{"formula": "Al2AsSb", "sg": "R3m", "case": "-1% biaxial strain in the (11-20) plane", "xc": "r²SCAN+rVV10", "volume per atom [A^3/atom]": 25.6}
{"formula": "FeMnPt₂", "sg": "#47", "xc": "PBEsol", "volume per atom [A^3/atom]": 13.6}
{"formula": "wolframite nickel tungsten oxide", "case": "non-spin-polarized", "experiment": "NiWO4 (P2/c): volume 10.65 Å³/atom (diffraction)", "xc": "vdW-DF", "volume per atom [A^3/atom]": 11.0}
{"formula": "SiZr₃", "sg": "#86", "case": "in the Ta₃Si lattice", "xc": "BLYP", "electronic DOS in a window of about ±0.4 eV centered on the Fermi energy [states/eV per atom]": 0.819}
{"formula": "Mn3Ir", "sg": "P63/mmc", "case": "-0.8% biaxial strain in the (11-20) plane", "experiment": "unstrained Mn3Ir (L12 (AuCu3 type), Pm-3m): density 11070 kg/m³", "xc": "PBEsol", "unit-cell parameter a [Å]": 5.085, "lattice constant c [Å]": 3.964, "theoretical density [g/cm^3]": 13.27, "average nearest-neighbour interatomic distance [Å]": 2.426, "d_min(Mn–first shell) [Å]": 2.394, "longest center-to-vertex distance in the Mn coordination polyhedron [Å]": 2.735}
{"formula": "Ba2ZrTiO6", "sg": "P4/mmm", "case": "-2% biaxial strain in the (110) plane", "xc": "r2SCAN", "volume per atom [A^3/atom]": 13.4}
{"formula": "ordered Sn₀.₂₅Si₀.₇₅O₂", "sg": "#10", "case": "uniaxially strained by +1.5% along [001]", "xc": "PBEsol", "longest center-to-vertex distance in the Sn coordination polyhedron [Å]": 2.092, "avg. transverse strain εT [%]": -0.497}
{"formula": "CoIrPtRuSi₈", "sg": "#25", "case": "biaxially strained by -1.2% in the (001) plane", "xc": "PBEsol", "longest center-to-vertex distance in the Pt coordination polyhedron [Å]": 2.529}